DFT results

compound	space group	functional	remark	energy of formation [eV/atom]	expt.
zinc-blende ZnSe	F-43m	SevenNet-l3i5 (machine-learned potential)	-	-0.72	formation enthalpy = -0.8456 eV/atom
scandium gallium nitride (ScGaN2)	P4/mmm	PBEsol	-	-1.02	-
Pb2Si3CGe4	R3m	r²SCAN	doubtful: it includes the strain energy of another functional's geometry	0.50	-
SrHfO3	Cmcm	PBE	doubtful: it includes the strain energy of another functional's geometry	-3.47	SrHfO3 (Pnma): formation enthalpy = -1784 kJ/mol (298 K, Kubaschewski's thermochemical tables)
TaOSe	Cmmm	SevenNet-0 (machine-learned potential)	-	-1.58	-
InB4AlSb6	Cm	PET-OMAD-S (machine-learned potential)	-	0.40	-
hexagonal cadmium selenide	-	PBEsol	-	-0.56	formation enthalpy = -144.8 kJ/mol
Sn4PtTe10	P-3m1	LDA	doubtful: it includes the strain energy of another functional's geometry	-0.17	-